formula, symmetry, method, result, observed
K2Y(CO3)(PO4), P21/m, r²SCAN, conduction-band effective mass 5° off the bc-plane normal 0.57 m_e; electron effective mass perpendicular to that direction 0.64 m_e, -
Y2O3, R-3c, r²SCAN, ab-plane effective electron mass 0.66 m_e; electron effective mass along c 0.45 m_e, -
Nb6SI9, P-1, r2SCAN+rVV10, electron mass 9° off the [111] direction 5.0 m_e; electron effective mass me* at 12° from a 23 m_e, -
Ru3Ti2Sb2, R3m, r²SCAN, ab-plane effective electron mass 0.90 m_e; electron effective mass along c 0.64 m_e, -
GdTlSe4, P4/nbm, r2SCAN+rVV10, ab-plane effective electron mass 0.28 m_e; electron effective mass along c 0.96 m_e, -
In2Ba3Se6, C2/c, r2SCAN+rVV10, electron effective mass along b 0.21 m_e; electron mass 13° off the [101] direction 0.28 m_e; electron mass 15° off the [10−1] direction 0.36 m_e, -
Cr3Mg2O8, P63mc, r2SCAN+U, ab-plane effective electron mass 3.4 m_e; electron effective mass along c 32 m_e, -
IrClF4, P21, r2SCAN+rVV10, electron effective mass along b 15 m_e; [101]-direction electron mass 16 m_e, -
PdAgF6, Cc, r²SCAN, electron mass 13° off the [101] direction 5.7 m_e; electron effective mass along b 17 m_e; electron mass 23° off the [10−1] direction 34 m_e, -
Ag5GeO4, P21/c, r²SCAN, electron effective mass me* at 16° from a 0.61 m_e; electron effective mass along b 0.66 m_e; electron effective mass at 16° from the normal to the ab plane 0.76 m_e, -
Li2CeS3, C2/c, r²SCAN, electron effective mass along c 42 m_e, -
NdPrS2F2, P4mm, r²SCAN, ab-plane effective electron mass 0.31 m_e; electron effective mass along c 0.93 m_e, -
Pb2BaBrF5, P4/nmm, r²SCAN, ab-plane effective electron mass 0.53 m_e; electron effective mass along c 0.48 m_e, -
InCuSrTe3, P21/m, r2SCAN+rVV10, electron effective mass along b 0.24 m_e; electron effective mass me* at 14° from a 0.52 m_e; electron effective mass at 14° from the normal to the ab plane 1.5 m_e, -
Fe2Sr2O5, Ima2, r2SCAN+U, electron effective mass along [100] 10 m_e; electron effective mass along c 11 m_e; electron effective mass along b 42 m_e, -
Te, R-3, r2SCAN+rVV10, ab-plane effective electron mass 0.16 m_e; electron effective mass along c 0.35 m_e, "Te (P3121): electron mass 0.167 m_e (single crystal, in the basal plane, 300 K, at photon energy 44.3 meV, nonparabolic band, cyclotron resonance), electron mass 0.07 m_e (along c)"